With r2SCAN, we obtain for CdNa2SiO4 in I-42m a largest coupling of a longitudinal thickness vibration of 5.8 %, a largest longitudinal piezoelectric strain coefficient of 9.4 pC/N, a largest longitudinal piezoelectric stress coefficient of 0.65 C/m², a largest transverse coefficient e31,f of a clamped film of 0.70 C/m², a largest longitudinal piezoelectric voltage coefficient of 157.6 mV m/N and a largest harvesting figure e31,f²/ε of 9.0 GPa.

In experiments on Co2Si (Pnma), the volume is 10.89 Å³/atom (diffraction). With r2SCAN, we obtain for orthorhombic dicobalt silicide a volume of 10.4 Å³ per atom.

With r2SCAN+rVV10, we obtain for L10 PtPd in P4/mmm a formation energy of -0.03 eV per atom.

With r2SCAN+U, we obtain for LiVSiO4 in Cmcm a volume of 9.7 Å³ per atom.

Calculations on Cu2MgP2O8 in P1 with r2SCAN+U yield a density of 3.99 g/cm³ and an energy above competing phases of 0 meV/atom.

With AMSET without the carriers' screening of phonons (r2SCAN's bands fitted to HSE06's, with spin-orbit coupling), we obtain for Cd2HgSe2S in Cmc21 a mobility of electrons at 600 K by AMSET of 159 cm²/(V s), a peak power factor with electrons at 600 K by AMSET of 3.4 μW/(cm K²), a Seebeck coefficient with 10¹⁹ electrons per cm³ at 600 K by AMSET of -130 μV/K, a peak figure of merit with electrons at 600 K for an assumed lattice of 0.17, a mobility of electrons at 600 K by AMSET along the second-best axis of 155 cm²/(V s) and a rate at which polar phonons scatter electrons in the pure crystal at 600 K of 90.0 per ps.

Calculations on Pd2NiCa2(131) in Cmce (no spin) with r2SCAN yield a work function of 3.27 eV.

Calculations on In2AgAsTe2 in I-4m2 with PBE0 yield a calculated band gap of 1.08 eV.

Calculations on sodalite-type Mg4P6N12S with Kwant, on bands from HSE06 with spin-orbit coupling (remark: or less) yield a tunnelling current at a reverse bias of 0.3 V of -6 log₁₀ of A/cm².

Calculations on Pt3Bi2Se2 in I213 with r2SCAN yield a bulk modulus of 78 GPa.

Calculations on Al2Zn4Sr3(001) in C2/m with r2SCAN yield a surface energy of 0.57 J/m².

Calculations on delafossite cuprous ferrite with r2SCAN+U yield a free path beyond which half of the heat is carried at 300 K by the Boltzmann equation in r2SCAN+U of 80.0 nm and a share of the heat-carrying phonons' scattering that is by four-phonon collisions at 300 K by the Boltzmann equation in r2SCAN+U of 20.0 %.

With r2SCAN, we obtain for Rh3Se8 in R-3 a product of λ and the phonons' mean square energy in r2SCAN, with any correction for spin-orbit coupling of 101 meV² and a logarithmic mean energy of the phonons that couple in r2SCAN, with any correction for spin-orbit coupling of 17.5 meV.

Calculations on Zn2CuSr3 in Pnma with r2SCAN yield a bulk modulus of 26 GPa.

Calculations on Hf3InN2 in P63/mmc with G₀W₀@r2SCAN yield a lifetime of electrons at 2 eV by G0W0 of 8.9 fs, an inelastic mean free path of electrons at 2 eV by G0W0 of 4.4 nm, an inelastic mean free path of electrons at 5 eV by G0W0 of 0.7 nm, a lifetime of holes at 2 eV by G0W0 of 4.6 fs and an inelastic mean free path of holes at 2 eV by G0W0 of 2.2 nm.

Calculations on Ca2CuBe2P3 in P63/mmc with r2SCAN+rVV10 yield a volume of 16.9 Å³ per atom.